Calculated properties

Within GGA-PBE, Ge6SSe2Te3 (#5) is found to have a min. Ge–1NN distance of 2.473 angstrom and a longest Ge–X distance (X = first-shell neighbor) of 3.128 angstrom. CdFeNiO4 (#63) was studied in PBE+U, where its unit-cell parameter a equals 6.119 angstrom, its length of lattice vector b equals 9.274 angstrom and its c-axis length equals 6.377 angstrom. Within r²SCAN, TlTiOSe (#25) is found to have a computed band-gap energy of 0.00 eV. Ba2Sn3 (#71) ((010) plane strained biaxially by +1.6%, remaining dimensions unchanged) was studied in GGA-PBEsol, where its mean nearest-neighbour (NN) spacing equals 3.281 angstrom, its min. Ba–1NN distance equals 3.624 angstrom and its longest Ba–X distance (X = first-shell neighbor) equals 4.328 angstrom. Ca3CdCu2O6 (P2/m) was studied in DFT-LDA, where its density of states N(E) averaged over approximately E_F ± 0.4 eV equals 0.131 states/eV per atom. FeNbSe4 (#10) was studied in rev-vdW-DF2, where its theoretical density equals 6.330 g/cc, its mean nearest-neighbour (NN) spacing equals 2.460 angstrom, its unit-cell parameter a equals 5.730 angstrom, its length of lattice vector b equals 3.427 angstrom, its c-axis length equals 6.209 angstrom and its lattice parameter β (conventional cell) equals 90.96 degrees. Within GGA-PBEsol, Sn5C4Ge (R3m) is found to have a formation energy from the elements of 0.76 eV/atom. Li8HfO6 (#148) ((0001) biaxial strain, ε = -0.8%) was studied in GGA-PBEsol, where its unit-cell parameter a equals 5.399 angstrom, its c-axis length equals 15.43 angstrom, its theoretical density equals 4.222 g/cc, its mean nearest-neighbour (NN) spacing equals 1.914 angstrom, its min. O–1NN distance equals 1.863 angstrom and its longest O–X distance (X = first-shell neighbor) equals 2.361 angstrom. LaOCl (#129) was studied in HSE06@PBE, where its computed direct gap E_g,dir equals 6.046 eV. BaH2 (#62) was studied in optB88-vdW, where its hole effective mass (harmonic mean over directions) equals 1.357 mₑ. Within r²SCAN, Cs2PbSnBr2Cl4 (#139) is found to have a formation energy from the elements of -1.63 eV/atom. BaB2S4 (#9) was studied in PBEsol+D3 (remark: doubtful: the k-points may have missed a band edge, or a crossing of bands), where its electron effective mass m* equals 1.42 mₑ. Within GGA-PBE, ScYAlN3 (#107) is found to have an electron effective mass m* of 0.22 mₑ. Within BLYP, Sr2Hg2CTe (#174) is found to have a density of states N(E) averaged over approximately E_F ± 0.4 eV of 0.270 states/eV per atom. NbCoAl2 (I-4m2) was studied in r²SCAN, where its cell volume per atom equals 14.3 Å3/atom. Within GGA-PBEsol, YGa2AlN4 (#6) ((001) biaxial strain, ε = -1.6%) is found to have a longest Y–X distance (X = first-shell neighbor) of 2.280 angstrom and a lattice strain Δd/d_0 of the (001) planes of 1.411 %. ordered Cd0.5Zn0.5Te (#156) was studied in r2SCAN0, where its computed direct gap E_g,dir equals 2.489 eV. CaGa2 (P63/mmc) (+2% biaxial strain in the (0001) plane) was studied in GGA-PBEsol, where its computed band-gap energy equals 0.00 eV. Within GGA-PBE, rock-salt PbTe (Fm-3m) (-2.4% uniaxial strain along [001]) is found to have a strain energy of 7.816 meV per atom and a uniaxial stress σ (positive in tension) of -3.107 GPa. CaPbTi2O6 (#107) was studied in GGA-PBE, where its cell volume per atom equals 13.4 Å3/atom. Within GGA-PBEsol, Si3Ge2Sn (#156) ((10-10) biaxial strain, ε = +2.4%) is found to have a density of states N(E) averaged over approximately E_F ± 0.2 eV of 0.113 states/eV per atom, a strain energy of 10.90 meV per atom and a mean in-plane normal stress in the tension-positive convention of 3.194 GPa. MoO2Br2 (#9) was studied in rev-vdW-DF2, where its computed direct gap E_g,dir equals 1.085 eV. Within GGA-PBEsol, ScN (P63mc) (on the lattice of InN) (remark: without LO-TO splitting) is found to have a highest optical phonon frequency at Γ of 519 cm⁻¹. As measured, ScN (Fm-3m) has a highest zone-centre phonon of 340.7 cm⁻¹ (film, spectroscopic ellipsometry). ordered In0.75Ga0.25 (#65) (P = 4 GPa) was studied in PET-OMat-S (machine-learned potential), where its softest optical mode frequency at q = 0 (negative if unstable) equals 31.83 cm⁻¹.